First-principles data

| Formula | Symmetry | Theory | Result | expt. |
|---|---|---|---|---|
| U3CaRa4O12 | C2/m | r2SCAN+U | electron density-of-states effective mass 9.9 m₀; effective density of states for electrons at T = 300 K 7.8e+20 cm^-3; separation between the lowest conduction band and the next one of the same spin 0.00 eV; hole density-of-states effective mass 16 m₀; effective density of states at the valence band edge at 300 K 1.5e+21 cm^-3; splitting between the top valence band and the next same-spin band 0.38 eV | - |
| GaCrIrO6 | P42nm | r2SCAN+U | bulk elastic modulus 234 GPa | - |
| CuNi14Mg | Amm2 | r2SCAN | resistivity × MFP, worst axis 9.58 ×10⁻¹⁶ Ω m²; transport spin polarization Pt 56 % | - |
| Ba3Hg2P4 | C2/m | r2SCAN+rVV10 | E_form -0.90 eV atom⁻¹ | - |
| Ru2GaAl | P4/mmm | r2SCAN | Drude plasma energy ħΩ_p 7.23 eV; Fermi velocity vF (rms) 5.65 ×10⁵ m/s; ρ0 × λ 6.01 ×10⁻¹⁶ Ω m²; lowest Drude plasma frequency 7.02 eV; maximum plasma frequency 7.33 eV; ρ × λ (best axis) 5.98 ×10⁻¹⁶ Ω m² | - |
| OsHg2NaO4 | I-4m2 | HSE06 | computed smallest direct gap 1.48 eV | - |
| PuLi2SbS4 | P2/m | r2SCAN | m* of holes at 18° from the c-axis 0.68 m₀; effective mass of holes at 18° to the bc-plane normal 2.0 m₀; b-axis hole effective mass 2.2 m₀ | - |
| GdPt | Pnma | r2SCAN | atomic volume 22.6 Å^3/atom | volume = 22.25 Å³/atom (diffraction) |
| Y2InAl | P4/mmm | r2SCAN | elastic stiffness C11 126 GPa; elastic stiffness C12 9.1 GPa; elastic stiffness C13 57.2 GPa; elastic stiffness C33 77.2 GPa; elastic stiffness C44 58.7 GPa; elastic stiffness C66 9.6 GPa | - |
| InRu5Nb4 | P4/mmm | r2SCAN | real part of the dielectric constant at a wavelength of 633 nm 18; imaginary part of the dielectric function at 633 nm 29 | - |
| Se | P212121 | r2SCAN + spin-orbit coupling | r2SCAN Eg w/ SOC 1.60 eV | Se (trigonal): band gap = 1.8 eV (300 K, direct) |
| La6MgZn5 | Immm | r2SCAN | Fermi-level DOS projected onto La 5d orbitals (per eV per La atom) 1.49; Fermi-level DOS projected onto La 4f orbitals (per eV per La atom) 0.14; Fermi-level DOS projected onto Zn 3d orbitals (per eV per Zn atom) 0.019 | - |